First-principles data

At the PBE+U level, Cs3TmFe2O6 (Pnnm) shows a mean atomic volume of 21 Å³ per atom. At the PET-OMat-S (machine-learned potential) level, rock-salt TbN (-1.6% axial strain in the [111] direction) shows a mean atomic volume of 15 Å³ per atom. As measured, unstrained TbN (Fm-3m) has a volume of 15.01 Å³/atom (diffraction). According to PBEsol, ZnSiP2 (P4/mmm) has a mean atomic volume of 15 Å³ per atom. At the PBE level, Fe4Mn (R-3m) (4.5 GPa) shows a mean atomic volume of 10 Å³ per atom. According to PBEsol, TiTaNb2N4 (P4/mmm) (1.5 GPa) has a mean atomic volume of 10 Å³ per atom. According to Stillinger-Weber (force field), Hg2SSe (P-4m2) has a mean atomic volume of 27 Å³ per atom. According to PET-OMAD-S (machine-learned potential), Sn2GeSi (P3m1) has a mean atomic volume of 28 Å³ per atom. According to MEAM (force field), MnFeCo6 (P4/mmm) (-1.6% axial strain in the [110] direction) has a mean atomic volume of 11 Å³ per atom. At the MACE-MPA-0 (machine-learned potential) level, PbSrZr2O6 (Amm2) shows a mean atomic volume of 15 Å³ per atom. At the PET-OMat-S (machine-learned potential) level, MgZnO2 (Cm) (+1% uniaxial strain along [100]) shows a mean atomic volume of 12 Å³ per atom. According to r2SCAN, LaYO3 (P3m1) (+4.5% (10-10) biaxial strain) has a mean atomic volume of 16 Å³ per atom. At the PET-OMAD-S (machine-learned potential) level, GaSbBN3 (P3m1) shows a mean atomic volume of 11 Å³ per atom. According to SevenNet-l3i5 (machine-learned potential), ZrTi3N4 (Pm-3m) has a mean atomic volume of 10 Å³ per atom. At the WC level, SnWO5 (Pm) (at 5 GPa) shows a mean atomic volume of 13 Å³ per atom. According to Stillinger-Weber (force field), ordered CdS0.5Se0.5 (I2_12_12_1) (+1% (001) biaxial strain) has a mean atomic volume of 27 Å³ per atom. At the PBEsol level, osarsite (OsAsS) (P21/c) shows a mean atomic volume of 16 Å³ per atom.